DFT results

formula & space group & case & measured & theory & remark & result \\
\hline
La$_4$S$_3$Sn & I4/mmm & - & - & hybrid DFT (HSE06) & - & B$_0$ 70 GPa \\
Pt$_2$S$_3$Se$_3$V & P3m1 & - & - & rVV10 & - & lowest optical phonon frequency at Γ (imaginary shown as negative) 29.04 cm-1 \\
CdSe$_2$Te$_6$Zn$_7$ & Pmm2 & (010) biaxial strain, ε = +0.8% & - & Stillinger-Weber (force field) & - & volume per atom 27.8 Å³/atom \\
Cu$_3$Mg$_2$Si & R$\bar{3}$m & - & - & MACE-MPA-0 (machine-learned potential) & - & Voigt–Reuss–Hill shear modulus 55.10 GPa; Young's modulus (Voigt–Reuss–Hill average) 138.8 GPa; second-order elastic constant C$_{11}$ 163.7 GPa; second-order elastic constant C$_{12}$ 56.09 GPa; second-order elastic constant C$_{13}$ 53.48 GPa; second-order elastic constant C$_{33}$ 217.8 GPa \\
AgCu & P4/nmm & - & - & DFT (r2SCAN) & - & second-order elastic constant C$_{33}$ 136.6 GPa; second-order elastic constant C$_{44}$ 58.03 GPa; Poisson's ratio (Hill) 0.361; v$_L$ (polycrystal) 4.201 km s⁻¹; transverse sound velocity v$_t$ of the polycrystalline aggregate 1.960 km s⁻¹; Debye temperature Θ$_D$ from the average sound velocity 269.9 K \\
CaZn2AlSi & Imm2 & - & - & optB86b-vdW & - & volume per atom 18.3 Å³/atom \\
Al$_2$NiS$_4$ & C2/m & using the NiGa$_2$S$_4$ cell parameters & - & rVV10 & - & largest normal-mode wavenumber at the simulation cell's Brillouin-zone center 541.2 cm-1; max. atomic spin moment m$_s$ 1.262 μ_B \\
Lu3InC2F4 & Cm & - & - & DFT (PBEsol) & - & Debye temperature Θ$_D$ from the average sound velocity 351.7 K \\
Fe2CoPt6Ni3 & C2/m & - & - & rev-vdW-DF2 & doubtful: it includes the strain energy of another functional's geometry & energy relative to the composition-weighted average of FePt$_2$Ni and CoPt$_2$Ni in their P4/mmm forms 5.042 meV atom⁻¹ \\
Ba$_3$In$_2$O$_6$ & I4/mmm & (110) biaxial strain, ε = -1% & unstrained Ba3In2O6 (I4/mmm): a = 4.192, c = 21.689 Å (diffraction) & DFT (r2SCAN) & - & a-axis lattice constant 4.195 Å; cell parameter along the c axis 21.44 Å; calculated density 6.495 g/cm3; average nearest-neighbor distance 2.242 Å; distance from indium to the closest atom in its first coordination shell 2.072 Å; distance from In to its farthest first-shell neighbor 2.133 Å \\
Al$_2$O$_{11}$Si$_3$Sn & P1 & - & - & rigid-ion Morse (force field) & doubtful: it includes the strain energy of another functional's geometry & energy relative to the composition-weighted average of Al$_2$Si$_4$O$_{11}$ and Al$_2$Sn$_4$O$_{11}$ in their P$\bar{1}$ forms 144.0 meV atom⁻¹ \\
Ag$_2$Br$_6$PbSn & Cm & - & - & DFT (LDA) & doubtful: it includes the strain energy of another functional's geometry & energy relative to the composition-weighted average of AgSnBr$_3$ and AgPbBr$_3$ in their P1 forms 1.083 meV atom⁻¹ \\
Cl$_2$I$_4$Rb$_2$Zr & C2/m & (001) biaxial strain, ε = +1.5% & - & hybrid DFT (HSE06) & - & theoretical VBM–CBM gap 2.97 eV \\
GaLaNY$_2$ & P4/mmm & - & - & DFT (PBEsol) & - & volume per atom 22.2 Å³/atom \\
I$_2$OSr$_2$ & Ibam & (100) biaxial strain, ε = +1% & - & DFT (PBEsol) & - & lowest optical phonon frequency at Γ (imaginary shown as negative) 48.31 cm-1; direction-averaged optical dielectric constant 4.112; static refractive index n(0) averaged over directions 2.028 \\
NiPd$_2$Ta & P4/mmm & (001) biaxial strain, ε = -1.2% & - & DFT (PBEsol) & - & net magnetic moment μ 0.06 μB per atom \\
PbGe2Br6 & C2/m & - & - & PET-MAD-S 1.6 (machine-learned potential) & - & volume per atom 46.8 Å³/atom \\
AlAs$_4$Ga$_2$In$_2$P & Cm & - & - & DFT (r2SCAN) & doubtful & static k value 13.2 \\
nickel tungstate & P2/c & +2% biaxial strain parallel to (001), zero out-of-plane strain & - & DFT (r2SCAN) & not the ground state & net magnetic moment μ 0.33 μB per atom \\
In$_3$Sc$_2$Sr & P4/mmm & - & - & DFT (PBEsol) & - & lowest optical phonon frequency at Γ (imaginary shown as negative) 69.65 cm-1 \\
As$_2$AuCs$_4$Cu & C2/m & uniaxially strained by -0.75% along [100] & - & DFT (PBEsol) & doubtful & direction-averaged optical dielectric constant 7.565; static refractive index n(0) averaged over directions 2.751 \\
Ca$_3$STe$_2$ & I4/mmm & - & - & DFT (r2SCAN) & - & enthalpy of formation -2.03 eV atom⁻¹ \\
RhV & P2/m & (001) biaxial strain, ε = -1% & - & hybrid DFT (HSE06) & without LO-TO splitting & highest Γ-point phonon frequency 308 cm-1 \\
δ′-NbN & P63/mmc & +1% biaxial strain in the (11-20) plane, other dimensions held & - & mBEEF & - & electronic density of states near the Fermi level (within about 0.2 eV) 0.194 states/eV per atom; avg. Fermi velocity v$_F$ 4.358 10⁵ m/s; ΔE vs. the undeformed cell 6.449 meV atom⁻¹; mean biaxial stress (tension positive) 7.753 GPa \\
As$_2$Cu$_2$Ti & P$\bar{3}$m1 & using the Cu$_2$HfAs$_2$ cell parameters & - & SG4 & - & electronic density of states near the Fermi level (within about 0.2 eV) 0.298 states/eV per atom \\
HgGa4As4S & R3m & - & - & hybrid DFT (HSE06) & - & theoretical direct band gap 1.060 eV; hole effective mass (harmonic mean over directions) 0.141 mₑ \\
MoSe$_8$W$_3$ & P$\bar{6}$m2 & (0001) biaxial strain, ε = +1.2% & - & DFT (r2SCAN) & - & theoretical VBM–CBM gap 0.85 eV \\
AsNaSn & P6$_3$mc & - & a = 4.015, c = 11.766 Å (single crystal, 300 K, single-crystal X-ray diffraction) & r²SCAN+D3(BJ) & - & calculated density 4.520 g/cm3; average nearest-neighbor distance 2.795 Å; a-axis lattice constant 4.010 Å; cell parameter along the c axis 11.43 Å; mean distance d$_{avg}$ of the 3 nearest atoms from the As site 2.691 Å \\
AlNbNi$_6$ & P$\bar{6}$m2 & - & - & SevenNet-l3i5 (machine-learned potential) & without LO-TO splitting & highest Γ-point phonon frequency 292 cm-1 \\
Cd3Zn3S2Te4 & P3m1 & - & - & HISS & - & volume per atom 28.4 Å³/atom \\
HfNBr & P4/nmm & - & - & DD-PBE0 & - & theoretical direct band gap 3.875 eV \\
BVO4 & I41/amd & - & - & DFT (LDA) & - & hole effective mass (harmonic mean over directions) 1.852 mₑ; Voigt–Reuss–Hill shear modulus 186.8 GPa; Young's modulus (Voigt–Reuss–Hill average) 463.4 GPa; second-order elastic constant C$_{11}$ 575.5 GPa; second-order elastic constant C$_{12}$ 70.98 GPa \\